Bi2Se3 (R-3m): theory against experiment

Volume
- calculated, PBEsol: 26.48 Å³/atom
- calculated, PET-OMat-S (machine-learned potential): 28.12 Å³/atom
- calculated, PET-OMAD-S (machine-learned potential): 26.63 Å³/atom
- calculated, LDA: 27.19 Å³/atom
- calculated, HSE06+D3: 27.26 Å³/atom
- calculated, r2SCAN: 27.62 Å³/atom
- calculated, GFN1-xTB (tight binding): 24.52 Å³/atom
- lab: 28.38 Å³/atom (diffraction)

Band gap
- calculated, HSEsol: 0.00 eV
- calculated, HSE06: 0.00 eV
- calculated, HSE06+D3: 0.58 eV
- calculated, MGGAC: 0.00 eV
- calculated, PBEsol: 0.00 eV
- calculated, SCAN: 0.00 eV
- calculated, r2SCAN: 0.00 eV
- calculated, LAK: 0.00 eV
- calculated, QSGW with the vertex: 0.69 eV
- calculated, WC: 0.00 eV
- lab: 0.27 eV (tetradymite, 298 K)
- lab: 0.3 eV (298 K)

Density
- calculated, LDA: 8 g/cm³
- calculated, r2SCAN: 7.871 g/cm³
- calculated, HSE06+D3: 7.98 g/cm³
- lab: 7.66 g/cm³
- lab: 7.7 g/cm³ (293 K)